HSE03 run on Zr5NbB4C (C2/m, #12) finished: mean atomic volume = 14.8 Å3/atom
PBEsol run on Y5SiSe5 (C2/m, #12) finished: mean atomic volume = 25.2 Å3/atom
GAM run on La8As3NS3 (R-3m) finished: mean atomic volume = 29.5 Å3/atom
PBEsol run on YMnSiN (P4/nmm, #129) finished: mean atomic volume = 13.6 Å3/atom
PBEsol run on La2FeRhSi4 (Pm, #6) finished: mean atomic volume = 18.0 Å3/atom
r2SCAN+rVV10 run on CsCuCdSeS (C2/m, #12) finished: mean atomic volume = 27.7 Å3/atom
PBEsol run on VIr2Te4Se2 (Cm, #8) finished: mean atomic volume = 22.5 Å3/atom
optB88-vdW run on Ag4TiTe4 (I-42m) finished: mean atomic volume = 29.6 Å3/atom
PBEsol run on Au3Sn2Bi (P2_1/m, #11) finished: mean atomic volume = 23.3 Å3/atom
r2SCAN run on CoAu2CuSn4 (P3m1, #156) finished: mean atomic volume = 20.0 Å3/atom
LDA run on Cu2I4BrCl (Pm, #6) finished: mean atomic volume = 27.4 Å3/atom
MS-PBEl run on CaRuC (P4/nmm, #129) finished: mean atomic volume = 19.4 Å3/atom
PBEsol run on InGa3 (I4/mmm) finished: mean atomic volume = 19.8 Å3/atom
PBEsol run on Y3InN (Pm-3m) finished: mean atomic volume = 21.6 Å3/atom
PBEsol run on Ir4Ag2Rh (Cmcm, #63) finished: mean atomic volume = 14.7 Å3/atom
r2SCAN run on MgZnSiO4 (Cm) finished: mean atomic volume = 11.1 Å3/atom
HSE06+D3(BJ) run on Al4Se5S (Cm, #8) finished: mean atomic volume = 21.2 Å3/atom
PBEsol run on Ag2CdSnS3Se (Cm, #8) finished: mean atomic volume = 24.5 Å3/atom
HSE06+D3 run on SiP (silicon phosphide) (R3m, #160) finished: mean atomic volume = 20.6 Å3/atom [expt.: SiP (Cmc21): volume 20.64 Å³/atom (293 K, diffraction)]
rVV10 run on Pt2Te2Se3S5 (P1, #1) finished: mean atomic volume = 23.8 Å3/atom
r2SCAN run on HfCo2BGe (I4mm) finished: mean atomic volume = 12.0 Å3/atom
r2SCAN+D3(BJ) run on Sc2PTe2 (R-3m, #166) finished: mean atomic volume = 25.1 Å3/atom
r2SCAN run on D03 trimanganese silicide (remark: doubtful: the cells may be in different spin or electronic states, so their differences needn't come from the stated change) finished: mean atomic volume = 10.8 Å3/atom [expt.: volume 11.67 Å³/atom (diffraction)]
PET-MAD-S 1.6 (machine-learned potential) run on Zr3Sn (Pm-3m) finished: mean atomic volume = 22.0 Å3/atom [expt.: Zr3Sn (Pm-3n): volume 22.31 Å³/atom (diffraction)]